DFT results

| Crystal | Space group | System | Method | Remark | Result | lab value |
|---|---|---|---|---|---|---|
| LaNdO₃ | No. 156 | +1% equibiaxial strain in (0001), other strain components zero | PBE | - | net spin moment 0.60 Bohr magnetons per atom | - |
| platinum ditelluride | - | atomically thin sheet | PBE | - | calculated lowest direct band-gap energy E_dir 1.020 eV | - |
| ordered CdSe₀.₂₅Te₀.₇₅ | No. 6 | - | PBEsol | - | enthalpy of formation -0.42 eV per atom | - |
| TaIrO4 | Cmmm | - | CHGNet 0.3.0 (machine-learned potential) | without LO-TO splitting | highest phonon wavenumber at q = 0 (without LO–TO splitting) 613 cm^-1 | - |
| alpha-diplatinum silicide | - | under biaxial strain of -1% in the (001) plane | PBEsol | without LO-TO splitting | highest phonon wavenumber at q = 0 (without LO–TO splitting) 352 cm^-1 | - |
| ordered Cs₀.₅Li₀.₅TaO₃ | No. 38 | - | PBE | - | volume 13.7 Å³ per atom | - |
| ordered Ge₀.₂₅Si₀.₇₅O₂ | No. 71 | - | MACE-MPA-0 (machine-learned potential) | - | volume 8.5 Å³ per atom | - |
| lead(II) bromide | No. 166 | - | rev-vdW-DF2 | - | calculated lowest direct band-gap energy E_dir 2.441 eV | PbBr2 (Pnma): band gap = 4.1 eV (8 K, two-photon excitation spectroscopy) |
| FeGeSi | No. 65 | under biaxial strain of -2% in the (001) plane | PBEsol | - | unit cell dimension a 4.699 Å; cell parameter along the b axis 7.880 Å; c lattice constant 8.171 Å; crystallographic density Dx 6.873 g cm⁻³; average nearest-neighbour interatomic distance 2.405 Å; minimum first-shell coordination distance d_min of Fe 2.350 Å | - |
| GaAl₂NP₂ | No. 156 | at the lattice parameters of GaAl₂NAs₂ | PBE | - | average nearest-neighbour interatomic distance 2.231 Å; mean distance between the phosphorus site and the 4 closest atoms 2.385 Å | - |
| Al4PAs3 | Pmm2 | +2% biaxial strain in the (001) plane | PBEsol | - | minimum optical phonon frequency ω_min at the Γ point (imaginary modes negative) 88.15 cm^-1 | - |
| ordered LaRu₃Si₀.₅Ge₁.₅ | No. 187 | under biaxial strain of -3.6% in the (0001) plane | WC | - | DOS near EF (about ±0.4 eV) 0.919 states/eV per atom | - |